DFT results

PBE predicts that SnMgBaS₄ (space group I4̄) has a volume per atom of 29 A^3/atom. r²SCAN+U predicts that FeKCl₃ (space group Pnma) has a volume per atom of 24 A^3/atom. When it is measured, the volume is 23.71 Å³/atom (diffraction).